Crystal	Space group	Case	Theory	Result	measured
orthorhombic Al4Sb3Se	Cmmm	-	r²SCAN	crystallographic density Dx 5.062 g/cm3; avg. NN distance rNN 2.803 Å; unit-cell edge length a 8.126 Å; b 11.23 Å; cell parameter along the c axis 3.968 Å; avg. NN distance at the Al site (6 neighbors) 2.829 Å	-
rhombohedral Ag3CuF8	R-3m	-	vdW-DF2	average volume per atom 14 Å3/atom	-
orthorhombic Ti3C	Pnma	-	r²SCAN	formation energy -0.5 eV/atom	-
monoclinic ZrPtS4	P2/m	+2% equibiaxial strain in (100)	r²SCAN+D3(BJ)	unit-cell edge length a 5.674 Å; b 3.687 Å; cell parameter along the c axis 6.036 Å; crystallographic density Dx 5.454 g/cm3; avg. NN distance rNN 2.455 Å; shortest Zr–neighbor distance in the first coordination shell 2.568 Å	-
tetragonal ordered Sn0.5Ge0.5O2	I-4	-	PBEsol	median energy of optical excitations 8.261 eV	-
kesterite Cu2ZnSnSe4	-	-2% uniaxial strain parallel to [100]	r²SCAN	average volume per atom 23 Å3/atom	unstrained Cu2ZnSnSe4 (I-42m): volume = 22.93 Å³/atom (diffraction)
monoclinic Ag2ZnSiSe2Te2	C2	-2% uniaxial strain parallel to [100]	HSE06	theoretical smallest direct gap 1.224 eV	-
monoclinic ZnV2Se4	C2/m	+1.5% equibiaxial strain in (001)	BEEF-vdW	density of states within about 0.2 eV of the Fermi energy 0.497 states/eV per atom	-